Crystal, Space group, System, Method, Remark, Result, experiment
NaMo6Se8, R-3, "neutral Se vacancy, Se-rich", r2SCAN, -, formation energy 2.63 eV, -
orthorhombic MnCo₅Ga₆, "Immm, #71", (0 0 1) slab, r2SCAN, -, γ_surf 1.40 J/m2, -
cubic Ta₆ReAu, "Pm3̄, #200", (1 0 0) slab, r²SCAN+rVV10, -, γ_surf 3.21 J/m2, -
monoclinic HgGa₂Se₃, "P2₁/m, #11", -, r2SCAN, -, electronic dielectric permittivity εel (r2SCAN meta-GGA) 5.57, -
Dy2SeS, R-3m, -, r2SCAN, -, cell volume per atom 22.3 Å^3/atom, -
Cr2SiO4, Fddd, -, r²SCANh, -, maximum on-site magnetic moment 2.98 μ_B; saturation magnetization 0.00 T; energy by which FM order is favored over the best competing order -167 meV per magnetic atom, -
orthorhombic Cd₃SbO₄(BO₃), "Pna2₁, #33", fluorine atom occupying an oxygen lattice site (FO), the study of a defect in HSE06 (on r²SCAN's structures), -, "dopant donor level below the CBM (HSE06) 0.20 eV; HSE06 acceptor ionisation energy of the defect, measured from the top of the valence band 2.43 eV; ionisation energy of the defect's deepest level with respect to the nearer band edge (HSE06) 0.20 eV", -
tetragonal LaZr₄N₄, "I4/m, #87", -, r2SCAN, -, B0 177 GPa, -
rhombohedral Na₃AuSe₂, "R3̄c, #167", (011̄2) slab, r²SCAN+rVV10, -, γ_surf 0.46 J/m2, -
orthorhombic LaInO3, Pnma, interstitial Br, r2SCAN, -, change in total magnetization of the cell upon insertion of one Br atom 1 μ_B, -
cubic V₆AlSn, "Pm3̄, #200", -, r2SCAN, -, elongation of the Wulff shape 1; Wulff shape flatness 1; average surface energy of the equilibrium crystal shape 2.07 J/m2; ΔEf (5 nm particle) 0.088 eV atom⁻¹; particle sphericity from the Wulff construction 0.97, -
tetragonal Os₃AlSi₂, "P4/mmm, #123", "neutral aluminum vacancy (VAl), in the aluminum-rich limit", r2SCAN, -, formation energy 3.60 eV, -
monoclinic Ca₃Ni₄Mn(SO₄)₈, "C2/m, #12", -, r²SCAN+U, -, mass density 3.42 g/cm3; signed distance to the hull of all other phases (positive above) 15 meV per atom, -
hexagonal ordered InTe₀.₅Se₀.₅, "P6̄m2, #187", -, r²SCAN+rVV10, -, mass density 5.58 g/cm3; signed distance to the hull of all other phases (positive above) 19 meV per atom; cohesive energy 3.15 eV atom⁻¹, -
hexagonal GdMg₂Cu₉, "P6₃/mmc, #194", hydrogen interstitial (Hᵢ), r2SCAN, -, binding energy Eb of one inserted H atom -0.16 eV; relaxation volume Ω_rel of an interstitial hydrogen atom 3.6 Å^3; change in total magnetization of the cell upon insertion of one H atom 0.00 μ_B, -
monoclinic Ca₂Cl₃F, "C2/c, #15", -, r²SCAN+rVV10, -, net magnetization 0.00 μB/atom, -
tetragonal Ta₅Ga₃, "I4/mcm, #140", temperature: 1600, "PET-MAD, by classical dynamics at 300 K", -, linear thermal expansivity at room temperature by molecular dynamics using a universal machine-learned force field 7.7 ×10⁻⁶ K⁻¹, -
trigonal Sr₁₇Cu₁₈HgP₁₈, "P3̄m1, #164", (202̄1) slab, r2SCAN, -, γ_surf 0.97 J/m2, -
TiW3, Fm-3m, dilute Al solute, r2SCAN, -, Al solution energy E_sol -0.58 eV; enthalpy of dissolution per Al atom at saturation 0.60 eV; Al-induced volume change per dopant atom -0.1 Å^3, -
tetragonal W₂CuAl₅, "P4̄m2, #115", -, "r²SCAN, from the Fermi surface", -, mean plasma frequency 1.04 eV, -
monoclinic Tb₅SiSe₅, "C2/m, #12", (0 1 0) slab, r²SCAN+rVV10, -, electron work function 3.49 eV, -
A15 V3Si, Pm-3n, compare: elements, PBEsol, -, volume V from the PBE functional revised for solids (PBEsol) 12.56 Å^3/atom; formation energy calculated with the PBEsol functional -0.513 eV atom⁻¹; largest magnetic moment on any atom in GGA-PBEsol 0.00 μ_B, "volume 13.15 Å³/atom (diffraction), formation enthalpy -150.7 kJ/mol (cubic)"
monoclinic PrMoO₄, "C2/c, #15", -, r2SCAN, -, mass density 6.18 g/cm3; signed distance to the hull of all other phases (positive above) 17 meV per atom, -
tetragonal NdAuGa₃, "I4mm, #107", -, r2SCAN, 4f moments left out, net magnetization 0.00 μB/atom, -
rhombohedral NbV₂C₂, "R3̄m, #166", "neutral carbon vacancy (Vac_C), in the carbon-rich limit", r2SCAN, -, formation energy 1.47 eV, -
Na5Sn2, R-3m, -, r2SCAN, -, net magnetization 0.00 μB/atom, -
rhombohedral Au₇Sn₂, "R3̄m, #166", -, r2SCAN, -, cell volume per atom 21.3 Å^3/atom, -
trigonal TaMo₃Ga₂C₂, "P3m1, #156", -, r2SCAN, -, G-modulus 101 GPa; Young's modulus E 261 GPa, -
monoclinic Cr₁₁Si₂₄Te, "C2, #5", spin-unpolarized, r²SCANh, -, mass density 5.24 g/cm3, -
monoclinic Mn₂RhTe₆, "C2/m, #12", -, r²SCAN+rVV10, the magnetic order is undecided, maximum on-site magnetic moment 3.62 μ_B; saturation magnetization 0.00 T; absolute value of the spin polarization at EF 0.00 %; energy by which FM order is favored over the best competing order -2 meV per magnetic atom, -
trigonal Cu₁₈Sc₁₇MoO₃₆, "P3̄m1, #164", -, r²SCANh, -, cell volume per atom 12.7 Å^3/atom, -
rhombohedral In₂(CN₂)₃, "R3̄c, #167", copper interstitial (Cuᵢ), "the study of a defect (r²SCAN, against HSE06's band edges)", -, "defect formation energy for a midgap Fermi level, minimized over the allowed atomic chemical potentials 0.96 eV; ΔEf of the interstitial (EF at mid-gap, μ of the pure element) 0.96 eV", -